wakefieldite (YVO$_4$) by r2SCAN (remark: without LO-TO splitting) -> highest zone-center phonon 914 cm⁻¹; vs observed: highest zone-centre phonon = 891 cm⁻¹ (powder, FT-Raman)
WTe$_2$ in No. 31 by AM05 (remark: it relaxed far from the starting structure) -> volume 40.8 Å³ per atom
monoclinic KLuW$_2$O$_8$ by revPBE -> computed least direct gap 3.69 eV
zinc-blende CuBr by r2SCAN+D3 -> lattice constant a 5.617 Å; vs observed: a = 5.68 Å (cubic)
InVO$_4$ in No. 63 by vdW-DF3-opt2 -> volume 13.6 Å³ per atom; vs observed: volume = 13.53 Å³/atom (diffraction)
zinc-blende GaP in F-43m by AM05 -> TO phonon at Γ 355 cm⁻¹; vs observed: zone-centre TO phonon = 365.5 cm⁻¹ (300 K, Raman scattering)
CsLu$_7$Se$_{11}$ in No. 64, after r2SCAN+rVV10 structural relaxation by G₀W₀@r2SCAN -> computed band gap 2.83 eV
NbBr$_5$ in No. 2 by r2SCAN0 -> lattice constant a 6.727 Å, lattice constant b 7.306 Å, lattice constant c 9.849 Å, cell angle α 109.27 degrees, cell angle β 91.01 degrees, cell angle γ 116.04 degrees
Ga$_4$SnSe$_7$ in No. 7 by PBE -> computed band gap 1.56 eV; vs observed: band gap = 2.55 eV
Ba3Dy2P4S16 in Pbcn by optB88-vdW -> lattice constant a 19.141 Å, lattice constant b 10.278 Å, lattice constant c 12.651 Å; vs observed: a = 19.112, b = 10.265, c = 12.602 Å (293 K, diffraction, on the paper's own axes)
BaTm$_2$ZnO$_5$ in No. 62 by B3LYP (remark: 4f levels left out) -> computed least direct gap 5.11 eV
chalcopyrite CuFeS$_2$ by BEEF-vdW -> spin moment of Fe 3.13 μB; vs observed: ordered moment = 3.57 μB (chalcopyrite, tetragonal, for Fe, 4.2 K, powder neutron diffraction)
chalcopyrite CdGeAs$_2$ in No. 122 by HSEsol -> bulk modulus 67 GPa; vs observed: bulk modulus = 69.7 GPa
Th$_7$Rh$_3$ in No. 186 by r2SCAN0 -> volume 27.3 Å³ per atom; vs observed: volume = 27.40 Å³/atom (diffraction)
orthorhombic NdFeO$_3$ by optB88-vdW (remark: in its own antiferromagnetic order; 4f moments left out) -> magnetic moment 0.00 μB per atom
chalcopyrite CdSiP$_2$ by PBE0 -> computed least direct gap 2.67 eV; vs observed: smallest direct gap = 2.75 eV (chalcopyrite, 300 K, electroreflectance)